Calculated properties

## C7H7NO2Te4 (P21/c, #14)
r2SCAN+D3(BJ) results
calculated density: 3.534 g cm⁻³
⟨dNN⟩: 1.323 Å
length of lattice vector a: 6.807 Å
cell parameter along the b axis: 4.248 Å
c-axis length: 42.09 Å
conventional-cell β: 90.79 degrees

## Cu1 S2 Se1 Si1 (C2/m, #12), biaxially strained by +3.6% in the (001) plane, cell otherwise fixed
DFT (LDA) results
mean density of states in a window of roughly ±0.2 eV centred on EF: 0.640 states/eV per atom

## Ag5BiO5 (C2/m), -0.8% biaxial strain in the (001) plane
DFT (r2SCAN) results
mean density of states in a window of roughly ±0.4 eV centred on EF: 0.297 states/eV per atom
elastic strain energy: 1.019 meV atom⁻¹
mean in-plane normal stress in the tension-positive convention: -1.118 GPa

## Hf2Si (I4/mcm), -1.5% uniaxial strain along [100]
SCAN results
mean density of states in a window of roughly ±0.2 eV centred on EF: 0.390 states/eV per atom

## Bi1 N1 S2 U2 (P-4m2, #115)
SevenNet-0 (machine-learned potential) results
heat of formation: -0.66 eV atom⁻¹

## As1 Ba1 Na6 (R-3m, #166), with the lattice vectors of BaNa6Sb
DFT (PBEsol) results
calculated energy band gap: 0.00 eV

## Fe3 Ge5 Se2 Te6 (Cm, #8)
DFT (PBEsol) results
mean density of states in a window of roughly ±0.4 eV centred on EF: 0.659 states/eV per atom
spin polarization ratio near the Fermi energy: -32.57 %
largest local spin magnetic moment μ_spin: 2.063 μ_B

## Pt1 Ti7 (Fm-3m, #225)
GFN1-xTB (tight binding) results
G_VRH: 59.15 GPa
Hill Young's modulus EH: 157.2 GPa
C11: 215.9 GPa
C12: 121.8 GPa
C44: 68.92 GPa
Poisson's ratio νH in the Hill approximation: 0.329

## C2 Hg1 N2 O2 (Cmce, #64)
GW (G₀W₀@HSE06) results
calculated direct gap Eg,dir: 6.497 eV
observed: optical gap 4.4 eV (optical measurement)

## Co3 Ni4 (R3, #146)
PET-OMat-S (machine-learned potential) results
G_VRH: 98.23 GPa
Hill Young's modulus EH: 248.9 GPa
C11: 339.7 GPa
C12: 112.9 GPa
C13: 81.94 GPa
C33: 368.3 GPa

## C8H14O4 (P1, #1), at a pressure of 0.5 GPa
MN12-SX results
calculated energy band gap: 6.78 eV

## Ir1 Ta2 (I4/mmm, #139), uniaxially strained by +2% along [001], zero transverse strain
DFT (PBEsol) results
mean density of states in a window of roughly ±0.2 eV centred on EF: 0.915 states/eV per atom
average Fermi velocity: 4.005 10⁵ m/s
elastic strain energy: 8.011 meV atom⁻¹
uniaxial tensile stress (negative in compression): 7.845 GPa

## As4 Cd1 Ga4 Se1 (R3m, #160), uniaxially strained by +3% along [11-20], zero transverse strain
DFT (PBEsol) results
elastic strain energy: 6.919 meV atom⁻¹
uniaxial tensile stress (negative in compression): 3.215 GPa

## CaZrO3 (R-3c)
rigid-ion Morse (force field) results
remark: without LO-TO splitting
ω_max(Γ): 928 cm⁻¹

## Bi2 Fe1 O6 (Pnnm, #58), at a pressure of 5 GPa
DFT (r2SCAN) results
longest center-to-vertex distance in the Bi coordination polyhedron: 2.274 Å
volume change: -5.140 %

## Cu5 Ru1 (P4/mmm, #123)
r2SCAN+SOC results
heat of formation: 0.12 eV atom⁻¹

## KNaZnO2 (C2/m)
DFT (r2SCAN) results
⟨d⟩ from the Na site to its 4 NNs: 2.248 Å

## Ga4 Mn3 Pd1 Y2 (P-4m2, #115)
DFT (LDA) results
mean density of states in a window of roughly ±0.2 eV centred on EF: 0.891 states/eV per atom
spin polarization ratio near the Fermi energy: -24.05 %
largest local spin magnetic moment μ_spin: 3.076 μ_B

## Cu1 O3 Ru1 (R-3, #148)
rVV10+U results
remark: doubtful: a missing or small moment may come from starting with too little spin, or none
mean density of states in a window of roughly ±0.2 eV centred on EF: 0.698 states/eV per atom

## BaMg2Si2O7 (C2/c), +2% uniaxial strain along [100], other dimensions held
DFT (PBEsol) results
effective mass of electrons: 0.42 m_0

## V11Cr (Cmmm)
PET-OMat-S (machine-learned potential) results
cell volume per atom: 13.3 Å^3/atom

## Pd2AgSb (P4/mmm)
DFT (r2SCAN) results
wavenumber of the lowest-lying optical phonon at the Brillouin zone centre (negative if imaginary): -33.53 cm⁻¹

## wurtsalt ZnZrN2 (P3m1, #156)
vdW-DF3-opt1 results
calculated direct gap Eg,dir: 2.643 eV

## 1T-ZrTe2 (P-3m1), +1.6% uniaxial strain along [1-100], other dimensions held
r2SCAN+D3(BJ) results
mean density of states in a window of roughly ±0.2 eV centred on EF: 0.207 states/eV per atom
average Fermi velocity: 3.615 10⁵ m/s
elastic strain energy: 1.833 meV atom⁻¹
uniaxial tensile stress (negative in compression): 1.188 GPa